Formula; Symmetry; Case; Functional; Remark; Result; experiment
Sn2PtS2Se4; -; atomically thin sheet, biaxially strained in plane by +0.8%; DFT-PBEsol; -; "mean nearest-neighbor separation 2.531 Å; vertical distance between the top and bottom atoms 3.183 Å; shortest Sn–neighbor distance in the first coordination shell 2.564 Å; distance from tin to the furthest atom in its first coordination sphere 2.709 Å"; -
orthorhombic Fe4Co3Pt; Cmmm; +1% [010] uniaxial strain; DFT-PBE; -; magnetic moment 2.13 Bohr magnetons per atom; -
tetragonal TiCoNiGa; P4mm; cell parameters taken from TiCoNiAl; DFT-PBE; -; "N(E) within ~0.2 eV of E_F 0.756 states/eV per atom; ⟨v_F⟩ 2.607 10⁵ m/s; spin polarisation near the Fermi level 6.84 %; largest atomic spin magnetic moment 0.776 μ_B; Drude plasma energy ħω_p averaged over directions 3.747 eV; ħω_p,ab 4.002 eV"; -
trigonal Zr2VCN2; P-3m1; -; DFT-PBE; doubtful; ρ × λ parallel to the c axis 19.14 10⁻¹⁶ Ω m²; -
monoclinic Ga3AlAs3Sb; Cm; +0.8% [001] uniaxial strain; DFT (r2SCAN); -; calculated E_g 0.74 eV; -
wurtzite boron phosphide; P63mc; -1.5% [11-20] uniaxial strain; MACE-MPA-0 (machine-learned potential); -; lowest ω_opt(Γ) (< 0 if imaginary) 191.8 1/cm; -
cubic titanium hydride; -; -; DFT-PBE; -; atomic volume 7.2 Å^3/atom; volume 7.42 Å³/atom (diffraction)
monoclinic Pb7Se6Te; C2/m; -; DFT (LDA); -; atomic volume 27.7 Å^3/atom; -